Computed values

Compound, Symmetry, Case, Functional, Atomic volume [Å3/atom], measured
Fr9Bi2Sb, Immm, -0.75% biaxial strain in the (010) plane, HSE06 hybrid DFT, 55, -
CsKCu2C4, #123, -, r2SCAN meta-GGA, 26, -
Mg2SnSiN4, #82, "biaxial ε∥ = -3%, (001) plane", PBEsol+D3, 12, -
Ca4TiN4, #2, -, MACE-MPA-0 (machine-learned potential), 16, volume 15.77 Å³/atom (diffraction)
CdAlBr5, #71, -, r2SCAN meta-GGA, 30, -
Ca2CuGa3Al4, #115, -, PET-OMat-S (machine-learned potential), 20, -
SrO, #194, "biaxial ε∥ = +2%, (11-20) plane", r2SCAN meta-GGA, 17, "unstrained SrO (Fm-3m): volume 17.19 Å³/atom (298 K, diffraction)"
Rb2MoWCl12, #166, "biaxial ε∥ = +1.5%, (0001) plane", r2SCAN meta-GGA, 29, -